With r²SCAN+rVV10, we obtain for BiIn₅Cu₂Ni₂ (P3m1) an atomic volume of 19 Å^3/atom.
With PBEsol, we obtain for Ga₃NAs₂ (P3m1) an atomic volume of 19 Å^3/atom.
With r2SCAN, we obtain for Pt₄CoGe₃ (I4/mmm) an atomic volume of 15 Å^3/atom.
With PBEsol, we obtain for NiTaTi₂ (Ama2) an atomic volume of 15 Å^3/atom.
With r2SCAN, we obtain for YMnC2 (Cmcm) (spins parallel) an atomic volume of 12 Å^3/atom.
With PBEsol, we obtain for Ru₄Zr₂HfGe₂Si₂ (Immm) an atomic volume of 16 Å^3/atom.
With r²SCAN+rVV10, we obtain for PtHf₂Zr₂Se₁₀ (P3m1) (-0.75% uniaxial strain parallel to [112̄0]) an atomic volume of 25 Å^3/atom.
Calculations on Ag₃Pt₄W (I4/mmm) with r2SCAN yield an atomic volume of 16 Å^3/atom.
With r2SCAN, we obtain for ZnNi₆Mn (P6̄m2) (-3.6% uniaxial strain parallel to [11̄00]) an atomic volume of 11 Å^3/atom.
With PBEsol, we obtain for Pd₁₁Zr₉ (I4/m) (4 GPa) an atomic volume of 17 Å^3/atom.
Calculations on Mg₄Te₂I₃Br (Cm) with r²SCAN+D3(BJ) yield an atomic volume of 30 Å^3/atom.
Calculations on Al₃As₂Sb (Immm) with r2SCAN yield an atomic volume of 20 Å^3/atom.
Calculations on hematophanite-type Fe₃Pb₄O₈Br (3 GPa) with SevenNet-0 (machine-learned potential) yield an atomic volume of 15 Å^3/atom.
With PBEsol, we obtain for BiCo₂MgO₆ (R3) (4 GPa) an atomic volume of 10 Å^3/atom.
With HSE06, we obtain for HgCa₂C₃N₆ (C2/m) an atomic volume of 14 Å^3/atom.
Measurements on TiS2 (C2/m) find a volume of 39.12 Å³/atom (diffraction). With GFN1-xTB (tight binding), we obtain for cubic TiS2 (Fd-3m) an atomic volume of 19 Å^3/atom.
In experiments on unstrained TiO2 (I41/amd), the volume is 12.01 Å³/atom (diffraction). With rigid-ion Morse (force field), we obtain for anatase TiO2 (I41/amd) (-1.5% uniaxial strain along [100]) an atomic volume of 11 Å^3/atom.
Calculations on NiPt₇ (Fm3̄m) (-3% uniaxial strain parallel to [111]) with EAM (force field) yield an atomic volume of 14 Å^3/atom.
Calculations on NOClF4 (I4cm) (at 2 GPa) with PET-MAD-S 1.6+D3(BJ) (machine-learned potential) yield an atomic volume of 13 Å^3/atom.
Experiment gives VO2 (P21/c) a volume of 9.84 Å³/atom (diffraction). Calculations on VO2 (Fmm2) with LDA+U yield an atomic volume of 10 Å^3/atom.
Calculations on NbRuCoGa (F-43m) with PBEsol yield an atomic volume of 14 Å^3/atom.
Calculations on AuZn5 (P21/m) (-2.25% biaxial strain in the (010) plane) with PBEsol yield an atomic volume of 14 Å^3/atom.
With HSE06, we obtain for ZrMnCoSn (F-43m) an atomic volume of 15 Å^3/atom.
Calculations on CuCo₃ (Pmmn) with MACE-MPA-0 (machine-learned potential) yield an atomic volume of 11 Å^3/atom.